{"formula": "rock-salt baria", "xc": "PET-OMAD-S+D3(BJ) (machine-learned potential)", "volume per atom [Å^3/atom]": 20.3}
{"formula": "ZrCu2Ga", "sg": "Fm-3m", "case": "-2.25% uniaxial strain along [111]", "xc": "DFT-HSE06", "volume per atom [Å^3/atom]": 14.8}
{"formula": "Ga2Al3Sb5", "sg": "I-4m2", "xc": "DFT-HSE06", "volume per atom [Å^3/atom]": 29.2}
{"formula": "LaAuSe2", "sg": "Pnnm", "xc": "DFT-r2SCAN", "volume per atom [Å^3/atom]": 28.7}
{"formula": "Sn6Si3Ge", "sg": "R3m", "case": "+0.5% uniaxial strain along [11-20]", "xc": "DFT-r2SCAN", "volume per atom [Å^3/atom]": 29.1}
{"formula": "LaPdBi2", "sg": "P4/nmm", "xc": "SevenNet-l3i5 (machine-learned potential)", "volume per atom [Å^3/atom]": 27.8}
{"formula": "YScInN3", "sg": "P3m1", "case": "-1% biaxial strain in the (0001) plane", "xc": "DFT-PBEsol", "volume per atom [Å^3/atom]": 12.4}
{"formula": "NiPt2Au9", "sg": "C2/m", "case": "+1.5% biaxial strain in the (001) plane", "xc": "PET-OMat-S (machine-learned potential)", "volume per atom [Å^3/atom]": 17.1}
{"formula": "chalcopyrite MgSnSb2", "xc": "DFT-r2SCAN", "volume per atom [Å^3/atom]": 34.8}
{"formula": "Al7P5Sb2", "sg": "R3m", "xc": "DFT-r2SCAN", "volume per atom [Å^3/atom]": 22.9}
{"formula": "MgCdZn2S4", "sg": "I-4", "xc": "DFT-r2SCAN", "volume per atom [Å^3/atom]": 21.7}
{"formula": "Cs2TeCl2Br4", "sg": "I4/mmm", "xc": "DFT-HSE06", "volume per atom [Å^3/atom]": 37.5}
{"formula": "MgAg4Sn", "sg": "F-43m", "xc": "DFT-PBEsol", "volume per atom [Å^3/atom]": 19.0}
{"formula": "B1 hafnium(IV) carbide", "xc": "SG4", "volume per atom [Å^3/atom]": 12.2}
{"formula": "Ta2Cu", "sg": "P21/m", "xc": "DFT-HSE06", "volume per atom [Å^3/atom]": 16.1}
{"formula": "ScTiZn", "sg": "P4/nmm", "xc": "DFT (LDA)", "volume per atom [Å^3/atom]": 16.9}
{"formula": "ordered NaBr0.75Cl0.25", "sg": "Amm2", "xc": "DFT-r2SCAN", "volume per atom [Å^3/atom]": 34.8}
{"formula": "ordered In0.75Ga0.25Se0.5S0.5", "sg": "R3m", "xc": "rVV10", "volume per atom [Å^3/atom]": 27.6}
{"formula": "Ta5TiCN5", "sg": "P3m1", "xc": "SevenNet-0 (machine-learned potential)", "volume per atom [Å^3/atom]": 10.9}
{"formula": "Ba3SnS4", "sg": "Pmm2", "case": "at 2 GPa", "xc": "DFT-HSE06", "volume per atom [Å^3/atom]": 29.9}
{"formula": "WPd4", "sg": "I4/mmm", "xc": "DFT (LDA)", "volume per atom [Å^3/atom]": 14.4}
{"formula": "ordered Mg0.25Zn0.75O", "sg": "P-43m", "case": "at 6 GPa", "xc": "rigid-ion Morse (force field)", "volume per atom [Å^3/atom]": 11.3}
{"formula": "B2Al4P5As", "sg": "P3m1", "case": "+0.75% biaxial strain in the (0001) plane", "xc": "DFT-r2SCAN", "volume per atom [Å^3/atom]": 18.2}
{"formula": "delafossite AgAlO2", "sg": "R-3m", "case": "-0.75% uniaxial strain along [1-100]", "measured": "unstrained AgAlO2 (P63/mmc): volume 11.09 Å³/atom (diffraction)", "xc": "DFT-r2SCAN", "volume per atom [Å^3/atom]": 10.9}